chlorothionite K2Cu(SO4)Cl2: calculated and measured properties

### Volume
| source | value | notes |
|---|---|---|
| DFT-r2SCAN | 19.24 Å³/atom | calculated |
| r2SCAN+U | 19.23 Å³/atom | calculated |
| measured | 19.14 Å³/atom | diffraction |

### Density
| source | value | notes |
|---|---|---|
| r2SCAN+U | 2.67 g/cm³ | calculated |
| DFT-r2SCAN | 2.66 g/cm³ | calculated |
| measured | 2.678 g/cm³ | chlorothionite, calculated from cell, X-ray cell |